{"formula": "B2 ScRu", "case": "uniaxial strain ∥ [001]: -3.6%", "measured": "unstrained ScRu (Pm-3m): volume 16.43 Å³/atom (diffraction)", "xc": "DFT-PBEsol", "V/N [Å³ per atom]": 16}
{"formula": "Li4AsH", "sg": "I41/a", "case": "-1.5% uniaxial strain along [001]", "xc": "PW91", "electron effective mass [mₑ]": 0.32}
{"formula": "CuI (copper(I) iodide)", "sg": "P3m1", "case": "(0001) biaxial strain, ε = +1%", "measured": "unstrained CuI (F-43m): hole mass 1.4 m_e (from emission band temperature shift, exciton-electron collision emission)", "xc": "GLLB-SC", "directional harmonic mean hole mass ⟨1/mh*⟩⁻¹ [mₑ]": 0.603}
{"formula": "WMo3S8", "sg": "P-6m2", "xc": "HSE06@PBE", "calculated minimum direct energy gap [eV]": 2.148}
{"formula": "Sn4S7Se", "sg": "P3m1", "xc": "PBEsol+D3(BJ)", "electron effective mass [mₑ]": 0.33}
{"formula": "ordered Zr₁.₅Hf₁.₅N₄", "sg": "Imm2", "xc": "DFT-r2SCAN", "heat of formation [eV atom⁻¹]": -1.8}
{"formula": "Ag₂Cu₃NiSn₂", "sg": "Pm", "case": "uniaxial strain ∥ [001]: +3%", "xc": "DFT-PBEsol", "V/N [Å³ per atom]": 15}
{"formula": "rock-salt indium arsenide", "xc": "DFT-PBEsol", "density of states within about 0.2 eV of the Fermi energy [states/eV per atom]": 0.567, "average band velocity magnitude at EF [10⁵ m/s]": 8.464}
{"formula": "HfGe₄SiN₈", "sg": "R3m", "xc": "DFT-PBE", "electron effective mass [mₑ]": 0.19}
{"formula": "Sm₂O₂Te", "sg": "I4/mmm", "measured": "volume 20.23 Å³/atom (diffraction)", "xc": "DFT-PBEsol", "V/N [Å³ per atom]": 20}
{"formula": "VO₂ (vanadium dioxide)", "sg": "I4₁/amd", "case": "at 3 GPa", "xc": "DFT-PBE", "density of states within about 0.2 eV of the Fermi energy [states/eV per atom]": 0.637, "spin polarisation of the electronic states near the Fermi level [%]": 97.91, "maximum site-projected spin moment [μB]": 1.073}
{"formula": "CaI2", "sg": "P63mc", "xc": "PBE+D3(BJ)", "static k value": 6}
{"formula": "Sr₂ZrFeO₆", "sg": "Fm3̄m", "xc": "DFT-PBE", "unit-cell parameter a [Å]": 7.933, "ρ_calc [g/cm3]": 5.566, "average distance from each atom to its closest neighbor [Å]": 2.093, "shortest center-to-vertex distance in the O coordination polyhedron [Å]": 1.892, "distance from O to its farthest first-shell neighbor [Å]": 2.075}
{"formula": "SrNbO3", "sg": "I4/mcm", "xc": "DFT-PBE", "density of states within about 0.2 eV of the Fermi energy [states/eV per atom]": 0.256}
{"formula": "GdBiV₂O₈", "sg": "I4̄m2", "xc": "MACE-MPA-0 (machine-learned potential)", "remark": "without LO-TO splitting", "highest optical phonon frequency at Γ [cm⁻¹]": 858}
{"formula": "Fe₂GaP", "sg": "P2₁", "xc": "MACE-MPA-0 (machine-learned potential)", "lowest optical phonon frequency at Γ (imaginary shown as negative) [cm⁻¹]": 117.4}
{"formula": "TiMoCo₂", "sg": "Fm3̄m", "xc": "WC", "magnetic moment per atom [μB/atom]": 0.9}
{"formula": "TiWSi₄", "sg": "Amm2", "case": "uniaxial strain ∥ [001]: -2.4%", "xc": "DFT-r2SCAN", "density of states within about 0.2 eV of the Fermi energy [states/eV per atom]": 0.463, "strain energy per atom [meV atom⁻¹]": 4.890, "uniaxial stress (tension positive) [GPa]": -5.236}
{"formula": "MgZn₂O₃", "sg": "R3", "xc": "DFT-PBE", "electron effective mass [mₑ]": 0.23}
{"formula": "Cd₃SSe₂", "sg": "R3", "case": "(0001) biaxial strain, ε = +2%", "xc": "PET-OMAD-S (machine-learned potential)", "strain energy per atom [meV atom⁻¹]": 5.633, "average in-plane stress (tensile positive) [GPa]": 1.655}
{"formula": "FeSi (iron monosilicide)", "sg": "P2₁3", "case": "at the lattice parameters of RuSi", "measured": "unstrained FeSi (P213): shear modulus 116.5 GPa (ultrasonic interferometry with synchrotron X-rays), Young's modulus 310 GPa, C11 316.7 GPa (single crystal, 300 K), C12 113 GPa (single crystal, 300 K), C44 125.2 GPa (single crystal, 300 K)", "xc": "PET-OMat-S (machine-learned potential)", "shear modulus (VRH average) [GPa]": 67.89, "polycrystalline Young's modulus (Hill) [GPa]": 144.7, "elastic constant C11 [GPa]": 116.8, "elastic constant C12 [GPa]": 24.79, "elastic constant C44 [GPa]": 88.09, "VRH Poisson's ratio": 0.065}
{"formula": "Sb₂STe₂", "sg": "Cm", "xc": "r2SCAN+D3(BJ)", "V/N [Å³ per atom]": 31}
{"formula": "ZrNiGe2", "sg": "Pmn21", "case": "-2% biaxial strain in the (010) plane", "xc": "MACE-MPA-0 (machine-learned potential)", "V/N [Å³ per atom]": 16}
{"formula": "La₂CdSnO₆", "sg": "P2₁/c", "xc": "DFT-PBEsol", "remark": "doubtful", "directional harmonic mean hole mass ⟨1/mh*⟩⁻¹ [mₑ]": 1.032}
{"formula": "Ta₃SnS₆", "sg": "P6₃/mcm", "case": "(0001) biaxial strain, ε = -3%", "xc": "DFT-PBE", "unit-cell parameter a [Å]": 5.632, "c [Å]": 14.93, "ρ_calc [g/cm3]": 6.915, "average distance from each atom to its closest neighbor [Å]": 2.502, "shortest center-to-vertex distance in the Ta coordination polyhedron [Å]": 2.461, "distance from Ta to its farthest first-shell neighbor [Å]": 2.478}
{"formula": "polar orthorhombic zirconia", "measured": "ZrO2 (phase not stated): band gap 5.8 eV (gate oxide)", "xc": "r2SCAN0", "calculated band-gap energy [eV]": 6.6}
{"formula": "TaW", "sg": "Pm3̄m", "xc": "DFT-PBE", "longitudinal sound velocity vl (polycrystalline) [km/s]": 4.388, "isotropic aggregate VS [km/s]": 2.002, "ΘD (elastic) [K]": 260.9}
{"formula": "Ca2SeTe", "sg": "R-3m", "case": "-2% biaxial strain in the (10-10) plane", "xc": "HSE06@PBE", "calculated minimum direct energy gap [eV]": 3.279}
{"formula": "h-boron nitride", "sg": "P6₃/mmc", "case": "at 2 GPa", "measured": "BN (hexagonal layered, P63/mmc): smallest direct gap 6.36 eV (film, 300 K, photocurrent excitation spectroscopy)", "xc": "rev-vdW-DF2", "calculated minimum direct energy gap [eV]": 3.309}
{"formula": "RuCoSi₄", "sg": "R3̄m", "xc": "DFT-PBEsol", "unit-cell parameter a [Å]": 3.741, "c [Å]": 20.22, "ρ_calc [g/cm3]": 5.536, "average distance from each atom to its closest neighbor [Å]": 2.303}
{"formula": "NbW2Si6", "sg": "Fmmm", "case": "-1% uniaxial strain along [001]", "xc": "CHGNet 0.3.0 (machine-learned potential)", "V/N [Å³ per atom]": 14}
{"formula": "CrSBr (chromium sulfide bromide)", "case": "sheet, ΔL/L0 = +2.4% along the in-plane direction orthogonal to a shortest lattice vector, other dimensions clamped", "xc": "PBEsol+U", "maximum site-projected spin moment [μB]": 3.055}